Calculated properties

Q: What does GGA-PBEsol give for IrPtCuAl3 in P4mm?
A: The mean atomic volume is 13.6 Å3/atom.

Task: estimate the GGA-PBEsol result for Al4TiCo2 in Cm (-1.5% uniaxial strain parallel to [001]).
Answer: mean atomic volume 13.2 Å3/atom

Q: What does rigid-ion Morse (force field) give for ordered Sr0.5Ca0.5SnO3 in P4/mmm?
A: The mean atomic volume is 13.2 Å3/atom.

Q: What does PET-OMat-S (machine-learned potential) give for B2 HfPt in Pm-3m?
A: The mean atomic volume is 18.4 Å3/atom.
Measurements on it find a volume of 16.85 Å³/atom (diffraction).

Task: estimate the GFN1-xTB (tight binding) result for AlB3N2P2 in Cm.
Answer: mean atomic volume 10.5 Å3/atom

Q: What does PBE+D3(BJ) give for ordered W0.5Mo0.5SeTe in P-6m2?
A: The mean atomic volume is 21.8 Å3/atom.

Q: What does GGA-PBEsol give for Fe6CoMn in Pmm2?
A: The mean atomic volume is 10.0 Å3/atom.

Task: estimate the SevenNet-l3i5 (machine-learned potential) result for Bi2TiAlO6 in P4/mmm.
Answer: mean atomic volume 11.6 Å3/atom

Task: estimate the rigid-ion Morse (force field) result for Ti2ZrBa3O9 in Amm2 (remark: doubtful).
Answer: mean atomic volume 13.5 Å3/atom

Q: What does PET-MAD-S 1.6 (machine-learned potential) give for ordered Sc0.8Al0.1In0.1N in P2/m (+4.5% isotropic strain within the (001) plane)?
A: The mean atomic volume is 11.9 Å3/atom.

Task: estimate the GGA-PBE result for paraelectric LN.
Answer: mean atomic volume 10.9 Å3/atom
Measurements on LiNbO3 (R-3c) find a volume of 10.29 Å³/atom (diffraction).

Q: What does SevenNet-0 (machine-learned potential) give for WC-type niobium mononitride in P-6m2 (+1.5% isotropic strain within the (0001) plane)?
A: The mean atomic volume is 11.3 Å3/atom.
In the lab, unstrained NbN (P-6m2) shows a volume of 10.44 Å³/atom (diffraction).

Task: estimate the MEAM (force field) result for Ni3Co4Mn in P-4m2 (-1% uniaxial strain parallel to [001]).
Answer: mean atomic volume 11.1 Å3/atom

Task: estimate the GGA-PBEsol result for MgZnTe2 in P-4m2 (+1% biaxial strain in the (001) plane).
Answer: mean atomic volume 30.9 Å3/atom

Task: estimate the rev-vdW-DF2 result for Si3C2Ge in P63mc.
Answer: mean atomic volume 13.9 Å3/atom

Task: estimate the r²SCAN result for Al2TiLaO6 in I-42m (under an applied pressure of 1.5 GPa).
Answer: mean atomic volume 10.0 Å3/atom

Q: What does GGA-PBEsol give for VZn3 in Pm-3m?
A: The mean atomic volume is 13.3 Å3/atom.
Measurements on it find a volume of 14.24 Å³/atom (diffraction).

Task: estimate the SevenNet-l3i5 (machine-learned potential) result for Cs2HgTiF6 in Fm-3m (at 3 GPa).
Answer: mean atomic volume 21.1 Å3/atom

Task: estimate the GGA-PBE result for calcite-type aluminium orthoborate.
Answer: mean atomic volume 8.1 Å3/atom
Measurements on it find a volume of 7.91 Å³/atom (diffraction).

Task: estimate the GGA-PBE result for GdPd2P2 in I4/mmm.
Answer: mean atomic volume 16.9 Å3/atom

Task: estimate the GGA-PBEsol result for LiSbS2 in C2/c (+1% biaxial strain in the (100) plane).
Answer: mean atomic volume 20.0 Å3/atom

Q: What does GGA-PBEsol give for Cd3PSb in Pmm2 (-1% isotropic strain within the (001) plane)?
A: The mean atomic volume is 26.0 Å3/atom.

Task: estimate the GGA-PBE result for Fe10HoSi2 in Immm.
Answer: mean atomic volume 12.6 Å3/atom

Q: What does GGA-PBE give for AlIn5Li6 in P3m1 (under an applied pressure of 5 GPa)?
A: The mean atomic volume is 17.6 Å3/atom.

Q: What does PET-OMAD-S (machine-learned potential) give for proustite silver orthothioarsenite?
A: The mean atomic volume is 20.4 Å3/atom.
When it is measured, the volume is 20.83 Å³/atom (35 K, diffraction).

Task: estimate the GFN1-xTB (tight binding) result for ordered In0.75Ga0.25N in Cm (+1.2% isotropic strain within the (001) plane).
Answer: mean atomic volume 16.3 Å3/atom

Task: estimate the PBE+D3 result for ordered AlAs0.5Sb0.5 in R3m (+1.5% isotropic strain within the (0001) plane).
Answer: mean atomic volume 27.1 Å3/atom

Q: What does MACE-MPA-0 (machine-learned potential) give for Pb8MgAu in C222?
A: The mean atomic volume is 30.7 Å3/atom.

Q: What does PET-OMat-S (machine-learned potential) give for hexagonal Laves phase Fe2Hf?
A: The mean atomic volume is 13.9 Å3/atom.

Q: What does Stillinger-Weber (force field) give for ordered ZnS0.6Se0.2Te0.2 in C2221?
A: The mean atomic volume is 22.1 Å3/atom.

Q: What does GGA-PBE give for Fe3Mn2Ni7 in Pmmm?
A: The mean atomic volume is 11.5 Å3/atom.

Task: estimate the GGA-PBEsol result for Be5HgTe6 in Cm.
Answer: mean atomic volume 23.9 Å3/atom